According to DFT-PBEsol, Ni2CoRuSi8 [P4mm] has a volume per atom of 13 Å³/atom. At the DFT-PBE level, rutile-type tungsten dioxide shows a volume per atom of 11 Å³/atom. When WO2 (P21/c) is measured, the volume is 11.09 Å³/atom (diffraction). At the MACE-MPA-0 (machine-learned potential) level, Si3C2Ge [Cm] (remark: doubtful: it relaxed to a cell whose proportions differ from the given one's by over 8%) shows a volume per atom of 13 Å³/atom. According to DFT-PBEsol, Al3In2As5 [R3m] has a volume per atom of 25 Å³/atom. At the DFT-PBEsol level, cubic potassium chromium trifluoride shows a volume per atom of 14 Å³/atom. In experiments on KCrF3 (I4/mcm), the volume is 14.69 Å³/atom (diffraction). At the rigid-ion Morse (force field) level, Zn3MgO4 [Amm2] (under uniaxial strain of +1% in the [100] direction) shows a volume per atom of 12 Å³/atom. According to PET-OMAD-S (machine-learned potential), TaZrC2 [P4/mmm] has a volume per atom of 12 Å³/atom. At the DFT (LDA) level, CdGeAs2 [R3m] (at 12 GPa) shows a volume per atom of 22 Å³/atom. According to Stillinger-Weber (force field), sphalerite zinc selenide (+2% (111) biaxial strain) has a volume per atom of 23 Å³/atom. Experimentally, unstrained ZnSe (F-43m) has a volume of 22.55 Å³/atom (diffraction). According to DFT-PBEsol, SnCoSb2 [R3m] has a volume per atom of 27 Å³/atom. At the PET-OMat-S (machine-learned potential) level, WNb3O8 [C2/m] (-0.75% (001) biaxial strain) shows a volume per atom of 12 Å³/atom. According to PET-MAD-S 1.6 (machine-learned potential), CuPt-ordered In2AsSb [R3m] has a volume per atom of 32 Å³/atom. At the AM05 level, L12 ZnPt3 shows a volume per atom of 14 Å³/atom. When ZnPt3 (Pm-3m) is measured, the volume is 14.75 Å³/atom (diffraction). According to PET-MAD-S 1.6 (machine-learned potential), antiperovskite SnSc3C has a volume per atom of 18 Å³/atom. According to MACE-MPA-0 (machine-learned potential), Ni4FeLa [P-6m2] (+1.5% (0001) biaxial strain) has a volume per atom of 15 Å³/atom. According to PET-OMAD-S (machine-learned potential), tetragonal BaFe2As2 [I4/mmm] (+2% biaxial strain in the (001) plane) has a volume per atom of 19 Å³/atom. As measured, unstrained BaFe2As2 (I4/mmm) has a volume of 20.43 Å³/atom (293 K, diffraction).